MoNbTa2 (#216) | HSE06 | volume per atom: 17.2 Å³ per atom
Fe2NiW (#123), under 2.5 GPa pressure | PET-OMat-S (machine-learned potential) | volume per atom: 11.6 Å³ per atom
Zn (R-3m) | LDA | volume per atom: 13.7 Å³ per atom [experimental value: Zn (P63/mmc): volume = 15.21 Å³/atom (diffraction)]
BiCs2Li4Sb (#25) | r2SCAN | volume per atom: 32.9 Å³ per atom
Al2LiSc3 (#123) | PBE0 | volume per atom: 19.8 Å³ per atom
Al2MgS4 (#166) | PBEsol+D3(BJ) | volume per atom: 19.6 Å³ per atom [experimental value: Al2MgS4 (Pnma): volume = 19.10 Å³/atom (diffraction)]
HgZnSSe (R3m), -0.5% biaxial strain in the (0001) plane | optPBE-vdW | volume per atom: 25.4 Å³ per atom
In2Al2As3Sb (R3m) | rev-vdW-DF2 | volume per atom: 28.1 Å³ per atom
CaO2 (Cmcm) | TM | volume per atom: 13.8 Å³ per atom
BaNNa (#107) | OFR2 | volume per atom: 19.8 Å³ per atom
Ir3NiSi2 (P-4m2) | r2SCAN+rVV10 | volume per atom: 14.1 Å³ per atom
Al7AsP4Sb2 (#1) | BEEF-vdW | volume per atom: 23.6 Å³ per atom
C3Nb2Ta (#187) | PBEsol | volume per atom: 11.3 Å³ per atom
Hf3S4Te2 (#156) | HSE06+D3(BJ) | volume per atom: 23.5 Å³ per atom
KS (Immm) | AM05 | volume per atom: 33.1 Å³ per atom
CoIr3Sb4Te4 (#146), ε_biax = -1.2% in the (0001) plane | r2SCAN | volume per atom: 21.5 Å³ per atom
AlAs3NSb3 (#8), ε_biax = -1.5% in the (001) plane | LDA | volume per atom: 23.3 Å³ per atom
C2Si3 (#160) | r2SCAN | volume per atom: 11.8 Å³ per atom
CaMgO4Sr2 (#119) | rigid-ion Morse (force field) | volume per atom: 14.5 Å³ per atom
In2Ti2ZnZr (#139) | r2SCAN+SOC | volume per atom: 18.7 Å³ per atom
CdHfN2 (#166), ε_biax = -0.8% in the (0001) plane | WC | volume per atom: 12.5 Å³ per atom
Ag2CdSe4 (#88), under 4 GPa pressure | PBEsol (remark: doubtful: the cell's symmetry or starting geometry may have kept it from a lower structure) | volume per atom: 20.7 Å³ per atom
STeZn2 (#5) | MS1 | volume per atom: 24.0 Å³ per atom
Al2AsSb (#122) | MACE-MPA-0 (machine-learned potential) | volume per atom: 26.3 Å³ per atom
AlB5N6 (#156), ε_biax = +2.25% in the (0001) plane | GFN1-xTB (tight binding) | volume per atom: 7.0 Å³ per atom
Ca2CuMoN2 (#47) | PBEsol (remark: doubtful: it relaxed to a cell whose proportions differ from the given one's by over 8%) | volume per atom: 16.0 Å³ per atom
AgAs2Ga3Se2 (#115), ε_biax = +2.4% in the (110) plane | SCAN | volume per atom: 24.2 Å³ per atom
MgPb2S3 (Immm) | SCAN+rVV10 | volume per atom: 23.3 Å³ per atom
ScO2 (C2/m), +3% uniaxial strain along [100] | r2SCAN | volume per atom: 10.6 Å³ per atom
B2 PdAl (Pm-3m), +1.2% biaxial strain in the (001) plane | LDA (remark: doubtful: the k-mesh, or the interpolation on it, may be too coarse) | volume per atom: 13.9 Å³ per atom
Al2GaP3 (#156), under 2 GPa pressure | WC | volume per atom: 20.2 Å³ per atom
La3YO (Pm-3m) | HSE06 | volume per atom: 28.1 Å³ per atom